DFT results

Compound  Space group  Theory  Bulk modulus [GPa]  experiment
AlVO4  F-43m  PET-OMAD-S (machine-learned potential)  96  -
Cd3Zn3O2Te4  Cm  MACE-MPA-0 (machine-learned potential)  31  -
lead tin sulfide Pb4SnS5  C2/m  PET-MAD-S 1.6 (machine-learned potential)  56  -
Al5P3As2  Imm2  GGA-PBEsol  81  -
cesium actinium telluride CsAcTe2  P63/mmc  PET-MAD-S 1.6 (machine-learned potential)  23  -
InSnIBr2  C2/m  GGA-PBEsol  12  -
HfTi3N4  Pmmm  GGA-PBEsol  288  -
TaWGeSi3  P4mm  GGA-PBEsol  202  -
WNbSi4  P4/nmm  PET-OMat-S (machine-learned potential)  186  -
InPO4 (indium orthophosphate)  I-4  SevenNet-0 (machine-learned potential)  18  InPO4 (Cmcm): bulk modulus = 97 GPa (powder, synchrotron XRD in a diamond anvil cell)
Zr3SeTe5  P3m1  rVV10  30  -
BaSr3Br4I4  I4mm  GGA-PBEsol  28  -